Q: What does PBE give for a sheet of TaS2 (biaxially strained in plane by -2%)?
A: The work function is 5.87 eV.

Q: What does PBE give for TaNbP2 (space group Imm2, orthorhombic)?
A: The lattice constant a is 3.336 Å, the lattice constant b is 3.340 Å, the lattice constant c is 34.33 Å, the density is 8.748 g/cm³, the mean distance to the nearest neighbour is 2.538 Å and the shortest distance from Ta to its first shell of neighbours is 2.536 Å.

Q: What does PBEsol give for GaScN2 (space group P3m1)?
A: The density is 4.633 g/cm³, the mean distance to the nearest neighbour is 1.984 Å, the lattice constant a is 3.359 Å, the lattice constant c is 5.236 Å and the mean distance from the Sc site to its 4 nearest neighbours is 2.060 Å.

Task: estimate the rev-vdW-DF2 result for Hf4CN3 (space group Pm-3m, cubic) (biaxial ε∥ = +1%, (001) plane).
Answer: volume 11.9 Å³/atom

Task: estimate the HSE06@PBE result for CsPbCl3 (space group R3m) (+1% biaxial strain in the (0001) plane, other dimensions held).
Answer: theoretical band gap 2.57 eV

Q: What does WC give for PdAu7 (space group Cmmm, orthorhombic) (ε = -3% along [100], all other strain components zero) (remark: doubtful)?
A: The energy relative to the unstrained cell is 10.84 meV/atom.

Task: estimate the MACE-MPA-0 (machine-learned potential) result for MgZnGe2Sb4 (space group I-4).
Answer: elastic constant C44 15.49 GPa

Q: What does PBE give for wurtzite CuI (space group P63mc) (+1.6% uniaxial strain along [0001])?
A: The mean transverse strain is -0.407 %.

Task: estimate the PBE result for TiSeN2S (space group I-4m2, tetragonal).
Answer: theoretical band gap 0.00 eV

Task: estimate the MACE-MPA-0 (machine-learned potential) result for cubic La2O3 (space group Ia-3, cubic).
Answer: volume 18.5 Å³/atom
In the lab, it shows a volume of 18.62 Å³/atom (diffraction).

Task: estimate the PBE result for CaCu3Zn2 (space group Cmmm, orthorhombic) (biaxial ε∥ = -2%, (010) plane).
Answer: density of states within about 0.2 eV of the Fermi level 0.444 states/eV per atom and energy relative to the unstrained cell 6.948 meV/atom

Task: estimate the MACE-MPA-0 (machine-learned potential) result for rocksalt ZrC.
Answer: volume 13.2 Å³/atom
Experiment gives it a volume of 12.98 Å³/atom (298 K, diffraction).

Q: What does PBE give for LaYO3 (space group P3m1, trigonal) (+2.4% uniaxial deformation along [1-100])?
A: The energy relative to the unstrained cell is 0.717 meV/atom and the uniaxial stress, positive in tension is 0.705 GPa.

Task: estimate the PBEsol result for CoCu (space group P-6m2, hexagonal) (biaxial ε∥ = +0.75%, (10-10) plane).
Answer: volume 11.1 Å³/atom

Q: What does PET-OMat-S (machine-learned potential) give for zincblende MgO?
A: The volume is 12.3 Å³/atom.
Experiment gives MgO (Fm-3m) a volume of 9.33 Å³/atom (298 K, diffraction).

Task: estimate the PBE result for Li4CaCdSn2 (space group R-3m, rhombohedral).
Answer: density 4.216 g/cm³, mean distance to the nearest neighbour 2.857 Å, lattice constant a 4.840 Å, lattice constant c 24.32 Å and mean distance from the Sn site to its 14 nearest neighbours 3.196 Å

Q: What does PET-MAD-S 1.6 (machine-learned potential) give for CuInS2 (space group Pmn21, orthorhombic)?
A: The volume is 21.3 Å³/atom.
In experiments on CuInS2 (I-42d), the volume is 21.04 Å³/atom (diffraction).

Q: What does PBEsol give for MnFe2Pd4Ni5 (space group Pmm2, orthorhombic)?
A: The formation energy is -0.06 eV/atom.

Task: estimate the PBE result for HfSnO4 (space group P-4m2, tetragonal).
Answer: volume 11.7 Å³/atom

Q: What does RPBE give for Mg2CdZnSe4 (space group R-3m, rhombohedral) (remark: doubtful)?
A: The hole mass (harmonic mean over directions) is 0.677 m_e.

Q: What does rev-vdW-DF2 give for SnGe3Se4 (space group Pm, monoclinic) (biaxial ε∥ = -0.75%, (001) plane)?
A: The theoretical band gap is 0.43 eV.

Q: What does r2SCAN0 give for Zr3TiO8 (space group Pmm2, orthorhombic)?
A: The theoretical smallest direct gap is 5.460 eV.

Task: estimate the PBEsol result for B2 VFe.
Answer: lattice constant a 2.838 Å, density 7.757 g/cm³ and mean distance to the nearest neighbour 2.458 Å
When VFe (Pm-3m) is measured, a = 2.91 Å (295 K, experimental value quoted from the Pearson database).

Q: What does PBE give for RuCoNi2Al4 (space group R-3m) (+0.8% biaxial strain in the (0001) plane)?
A: The lattice constant a is 4.154 Å, the lattice constant c is 20.17 Å, the density is 6.368 g/cm³, the mean distance to the nearest neighbour is 2.490 Å, the shortest distance from Ru to its first shell of neighbours is 2.555 Å and the longest distance from Ru to its first shell of neighbours is 2.560 Å.

Q: What does HSE06@PBE give for Ge3Si7 (space group Imm2, orthorhombic) (+3% biaxial (001) strain at constant perpendicular cell length)?
A: The theoretical band gap is 0.87 eV.
In the lab, Si0.7Ge0.3 (alloy, amorphous) shows an optical gap of 1.5 eV (film, hydrogenated (a-SiGe:H), Tauc plot).

Q: What does PBEsol give for MgCdIn4O8 (space group F-43m, cubic) (-1% uniaxial deformation along [110]) (remark: doubtful)?
A: The hole mass (harmonic mean over directions) is 3.528 m_e.

Q: What does PBE give for Cs2CuAlI6 (space group P4/mmm, tetragonal)?
A: The volume is 39.2 Å³/atom.

Task: estimate the optB88-vdW result for ZnB4In (space group Pmmm, orthorhombic).
Answer: volume 10.7 Å³/atom

Q: What does HSE06@PBE give for o-HfO2 (space group Pca21, orthorhombic)?
A: The theoretical smallest direct gap is 6.583 eV.
In experiments on HfO2 (phase not stated), the smallest direct gap is 5.9 eV.

Q: What does MACE-MPA-0+D3(BJ) (machine-learned potential) give for TiSnS3Se (space group P3m1, trigonal)?
A: The bulk modulus is 34 GPa.

Q: What does PBE+rVV10L give for MnSe2 (space group Fd-3m, cubic) (fixed MnS2 cell)?
A: The magnetic moment is 0.88 μB/atom.
Experiment gives MnSe2 (P-3m1) a saturation moment per atom of 1.3 μB (monolayer, film, approximate, MBE-grown on GaSe-seeded GaAs).

Task: estimate the PBE+U result for Ag4Cr2O5 (space group Fddd).
Answer: magnetic moment 0.00 μB/atom